First-principles data

Task: estimate the vdW-DF3-opt2 result for Al substituting for Mg (next to 3 In, 3 Ir, 4 Mg and 1 Ni) in Mg4IrNiIn2 (P-6m2) (25% Al).
Answer: near-Fermi-level density of states (DOS, window half-width ≈ 0.4 eV) 0.387 states/eV per atom

Q: What does PBEsol give for the (010) surface of Ti3VO8 (Immm) (9.7 Å film)?
A: The calculated E_g is 0.00 eV.

Q: What does r2SCAN give for the (100) surface of SrIn2I4 (C2/m) (6.1 Å film)?
A: The surface energy γ is 0.05 J/m^2.

Q: What does r2SCAN give for the (110) surface of Fe2AlSi (P4/mmm) (3.9 Å film)?
A: The near-Fermi-level density of states (DOS, window half-width ≈ 0.2 eV) is 0.636 states/eV per atom and the highest spin moment of any atom is 2.551 μ_B.

Task: estimate the r2SCAN result for V7Cr (100) (#139) (8.3 Å film).
Answer: electron work function 4.86 eV

Task: estimate the PBEsol result for Hf3VAl2C2 (11-20) (#156) (6.3 Å film).
Answer: surface energy γ 2.44 J/m^2

Q: What does MACE-MPA-0 (machine-learned potential) give for a neutral Te vacancy (site 3 of 4) in Sn3Ge3Se2Te4 (P1) (24-atom cell, from the pure elements) (remark: doubtful: it includes the strain energy of another functional's geometry)?
A: The defect formation energy is 1.80 eV.

Task: estimate the PBEsol result for a neutral Au vacancy (4-fold site) in Ba2MgAu3Zn4 (#115) (30-atom cell).
Answer: near-Fermi-level density of states (DOS, window half-width ≈ 0.4 eV) 0.553 states/eV per atom

Q: What does BEEF-vdW give for a (100)-oriented film of Ba2In3Bi2 (about 12 Å thick (on the ordered crystal's own axes))?
A: The near-Fermi-level density of states (DOS, window half-width ≈ 0.2 eV) is 0.566 states/eV per atom.

Q: What does optB86b-vdW give for Ag3Pd3InSb (#44) (remark: doubtful: it includes the strain energy of another functional's geometry)?
A: The enthalpy of formation is -0.19 eV atom⁻¹.

Q: What does HSE06 give for the (11-20) surface of TiCu2Al4 (R3m) (4.2 Å film) (remark: doubtful: it includes the strain energy of another functional's geometry)?
A: The surface energy γ is 1.32 J/m^2.

Task: estimate the revTPSS result for an isolated sheet of SiAsS (#2) (2 layers).
Answer: CBM effective mass 0.33 m0

Q: What does r2SCAN give for Bi2OS2 (#36) (remark: doubtful: two programs disagree under PBEsol)?
A: The extinction coefficient at 589 nm is 0.112.

Q: What does r2SCAN+rVV10 give for a neutral N vacancy (site 1 of 4) in Zn3GaAlN4 (#9) (36-atom cell, from the pure elements)?
A: The defect formation energy is 2.79 eV.

In experiments on undoped MgCu2SiS4 (orthorhombic, Pmn21), the band gap is 3.2 eV.
Task: estimate the HSE06 result for a Lu dopant on a Mg site in MgCu2SiS4 (#31) (1 in 4).
Answer: calculated widest DOS gap near the Fermi level E_F 2.566 eV, calculated energy of the lowest unoccupied state relative to the highest occupied state 0.384 eV, total magnetic moment per cell 1 μ_B and highest spin moment of any atom 0.269 μ_B

Q: What does HSE06 give for a neutral In vacancy (site 2 of 2) in Au12In3Bi (Amm2) (32-atom cell, from the pure elements) (remark: doubtful: it includes the strain energy of another functional's geometry)?
A: The defect formation energy is 1.45 eV.

Task: estimate the r2SCAN result for Y3Cu2Al (110) (#123) (7.3 Å film).
Answer: mean nearest-neighbor separation 2.933 Å, separation of the film's two opposite outermost atomic planes 5.039 Å and shortest interatomic distance 2.766 Å

Q: What does r2SCAN give for Co2Pd3Ni4 (110) (#12) (10.2 Å film)?
A: The electron work function is 4.50 eV.

As measured, undoped MgMoO4 (C2/m) has a band gap of 4.97 eV (single crystal, optical absorption edge).
Task: estimate the DD-r2SCANH result for a neutral Cu interstitial in MgMoO4 (#63) (36-atom cell) (remark: doubtful).
Answer: calculated widest DOS gap near the Fermi level E_F 3.371 eV

Q: What does PBEsol give for a Ru dopant on a Co site in FeCoNiAl (#216) (1 in 8)?
A: The length of lattice vector a is 5.673 Å, the average distance from the impurity site to the 8 nearest atoms is 2.506 Å and the volume change per atom is 1.136 %.

When P3N5 (amorphous) is measured, the optical gap is 5.1 eV (film, approximate value).
Q: What does PBE0 give for α-P3N5 (C2/c)?
A: The calculated widest DOS gap near the Fermi level E_F is 5.846 eV and the calculated energy of the lowest unoccupied state relative to the highest occupied state is 5.846 eV.

Task: estimate the r2SCAN result for the (001) surface of FeSbSe (P21/c) (11.3 Å film) (remark: doubtful).
Answer: magnetic moment per atom 0.30 μ_B/atom

Q: What does r2SCAN-L give for a sheet of Pd3NiSe8 (C2/m) (2 layers)?
A: The electron work function is 5.04 eV.

Task: estimate the DD-r2SCANH result for YAgS2 (P3m1).
Answer: calculated widest DOS gap near the Fermi level E_F 3.519 eV and calculated energy of the lowest unoccupied state relative to the highest occupied state 3.519 eV